How well do first-principles methods describe AuCu3-type UGe3?

### Formation energy
| source | value | notes |
|---|---|---|
| DFT-PBE | -0.327 eV/atom | calculated |
| r2SCAN+rVV10 | -0.334 eV/atom | calculated |
| DFT-r2SCAN | -0.318 eV/atom | calculated |
| experiment | -25.5 kcal/mol, or -0.276 eV/atom | formation enthalpy, 298 K |

### Density
| source | value | notes |
|---|---|---|
| DFT-PBE | 10.2 g/cm³ | calculated |
| DFT-r2SCAN | 9.98 g/cm³ | calculated |
| r2SCAN+rVV10 | 10.14 g/cm³ | calculated |
| experiment | 10.245 g/cm³ | Cu3Au type, X-ray |

### Volume
| source | value | notes |
|---|---|---|
| r2SCAN+rVV10 | 18.67 Å³/atom | calculated |
| DFT-r2SCAN | 18.97 Å³/atom | calculated |
| DFT-PBE | 18.56 Å³/atom | calculated |
| experiment | 18.60 Å³/atom | diffraction |

### Band gap
| source | value | notes |
|---|---|---|
| DFT-r2SCAN | 0.00 eV | calculated |
| r2SCAN+rVV10 | 0.00 eV | calculated |
| DFT-PBE | 0.00 eV | calculated |
| experiment | 0 eV | a metal, no gap |